Calculated properties

1. Zr2HfCN2 [P3m1]: MACE-MPA-0 (machine-learned potential) volume 12.3 Å³ per atom
2. Ti4Cr2Ag3O13 [C2/m, #12]: PBE+U volume 11.9 Å³ per atom
3. ZnTe (zinc telluride): PET-OMAD-S+D3(BJ) (machine-learned potential) volume 27.0 Å³ per atom [observed: volume 28.08 Å³/atom (diffraction)]
4. 3C-SiC [F-43m]: SevenNet-0 (machine-learned potential) volume 10.5 Å³ per atom [observed: volume 10.35 Å³/atom (diffraction)]
5. Ti3PtS8 [R-3m, #166]: PET-MAD-S 1.6 (machine-learned potential) volume 19.7 Å³ per atom
6. B3PAsSb [P3m1]: PBEsol+D3(BJ) volume 13.9 Å³ per atom
7. ordered HgSe0.25Te0.75 [R3m, #160]: DFT (PBE) volume 35.7 Å³ per atom
8. double perovskite Ba2ScNbO6: DFT (PBE) volume 14.2 Å³ per atom